DFT results

According to HSE06, corrected for spin-orbit coupling, triclinic WOF₄ [P-1, #2] (remark: it relaxed far from the starting structure) has a computed direct band gap of 6.54 eV. At the vdW-DF3-opt2 level, scheelite LiYF₄ shows a computed direct band gap of 8.00 eV. As measured, it has a band gap of 10.3 eV (scheelite, single crystal). At the HSE06 level, α-Zn3P2 [P42/nmc] shows a computed direct band gap of 1.15 eV. Experiment gives it a band gap of 1.5 eV. At the HISS level, CuSCN [Pbca] (on the r2SCAN structure) shows a computed direct band gap of 4.27 eV. Experiment gives CuSCN (rhombohedral beta-CuSCN, R3m) a smallest direct gap of 3.84 eV (film, UV-vis absorption).